Simulation summary

[r2SCAN meta-GGA] LaPb3 [Pm-3m]: mean atomic volume = 30.2 Å3/atom; vs experiment: volume 30.16 Å³/atom (diffraction)
[GGA-PBEsol] trigonal In2Ag [P-3m1, no. 164]: mean atomic volume = 21.8 Å3/atom; vs experiment: In2Ag (I4/mcm): volume 22.17 Å³/atom (diffraction)
[optB88-vdW] hexagonal ReSSe [P63mc, no. 186]: mean atomic volume = 19.5 Å3/atom
[MACE-MPA-0 (machine-learned potential)] K3Re2OBr10 [I4/mmm], -1% uniaxial strain along [001]: mean atomic volume = 33.3 Å3/atom
[GFN1-xTB (tight binding)] monoclinic AlGaAs2 [P2/m, no. 10]: mean atomic volume = 24.4 Å3/atom
[PET-OMat-S (machine-learned potential)] ZrTi3Si4 [Pm], -0.75% biaxial strain in the (001) plane: mean atomic volume = 15.6 Å3/atom
[GFN1-xTB (tight binding)] trigonal Nb2S3Se [P3m1, no. 156]: mean atomic volume = 16.5 Å3/atom
[GGA-PBE] trigonal Pb2GeS3 [P-3m1, no. 164], -1.2% biaxial strain in the (0001) plane: mean atomic volume = 24.2 Å3/atom
[PBE+U] SnSi2O6 [C222]: mean atomic volume = 16.5 Å3/atom
[PET-MAD-S 1.6 (machine-learned potential)] Zr4TaNbMo2N8 [Fmm2], +2% biaxial strain in the (001) plane: mean atomic volume = 11.4 Å3/atom
[PET-OMat-S (machine-learned potential)] cubic titanium disilicide [Fm-3m, no. 225]: mean atomic volume = 17.4 Å3/atom; vs experiment: TiSi2 (Fddd): volume 14.14 Å³/atom (diffraction)
[PW91] orthorhombic VScMg2 [Pmmm, no. 47], no spin: mean atomic volume = 19.8 Å3/atom
[optB88-vdW] rhombohedral NiMnTe2 [R-3m, no. 166] (remark: doubtful): mean atomic volume = 21.1 Å3/atom
[PET-OMAD-S (machine-learned potential)] rhombohedral Al2In2NSb3 [R3m, no. 160]: mean atomic volume = 26.3 Å3/atom
[GFN1-xTB (tight binding)] wurtzite AlAs [P63mc], +0.75% uniaxial strain along [1-100]: mean atomic volume = 21.8 Å3/atom; vs experiment: unstrained AlAs (F-43m): volume 22.67 Å³/atom (diffraction)
[EAM (force field)] B2 FeTi, at 4 GPa: mean atomic volume = 13.7 Å3/atom; vs experiment: FeTi (Pm-3m) at ambient pressure: volume 13.18 Å³/atom (diffraction)